Calculated properties

At the PET-OMat-S (machine-learned potential) level, Al<sub>6</sub>Pt<sub>4</sub>RhRu (space group I4/mmm, #139) shows a lowest zone-center optical phonon frequency (negative if imaginary) of 55.03 cm⁻¹.

According to GGA-PBEsol, GaHf<sub>2</sub> (space group I4/mmm, #139) has a ΔH<sub>f</sub> of -0.35 eV per atom.

According to GGA-PBEsol, BaPtH4 (space group Immm, #71) has a hole conductivity effective mass (directional harmonic mean) of 0.525 m₀, a Hill-averaged shear modulus G<sub>H</sub> of 14.83 GPa, a Young's modulus (Voigt–Reuss–Hill average) of 39.38 GPa, a polycrystalline Poisson's ratio ν (Hill average) of 0.328 and a v<sub>L</sub> (polycrystal) of 2.906 km/s.

According to GGA-PBEsol, Cr<sub>3</sub>Si (space group Pm-3n, #223) has a cell volume per atom of 11.1 Å³ per atom. Experiment gives it a volume of 11.81 Å³/atom (diffraction).

At the GGA-PBEsol level, Fe7Al2 (space group P-3m1) (at 6 GPa) shows a magnetic moment of 1.43 μB/atom.

At the optB86b-vdW level, Zn<sub>3</sub>Ag (space group I4/mmm, #139) shows a mean density of states in a window of roughly ±0.2 eV centred on E<sub>F</sub> of 0.313 states/eV per atom.

At the AM05 level, magnetite (Fe<sub>3</sub>O<sub>4</sub>) (space group Fd-3m, #227) shows a theoretical energy gap of 0.00 eV.

According to MACE-MPA-0 (machine-learned potential), NiRh<sub>5</sub> (space group P4/mmm, #123) (uniaxially strained by +1% along [001]) has a lowest zone-center optical phonon frequency (negative if imaginary) of 92.30 cm⁻¹.

According to GGA-PBEsol, Ti<sub>3</sub>O (space group R-3c, #167) has a lowest zone-center optical phonon frequency (negative if imaginary) of 157.4 cm⁻¹.

According to GGA-PBEsol, Hf2Sn (space group Cmmm) (-1% biaxial strain in the (100) plane) (remark: without LO-TO splitting) has a highest phonon wavenumber at q = 0 (without LO–TO splitting) of 181 cm⁻¹.

At the PET-OMAD-S (machine-learned potential) level, Ru<sub>2</sub>ZrGe (space group Fm-3m, #225) shows a cell volume per atom of 15.0 Å³ per atom.

According to PET-OMat-S+D3(BJ) (machine-learned potential), hcp Ar (space group P6<sub>3</sub>/mmc, #194) (P = 8 GPa) (remark: without LO-TO splitting) has a highest phonon wavenumber at q = 0 (without LO–TO splitting) of 198 cm⁻¹.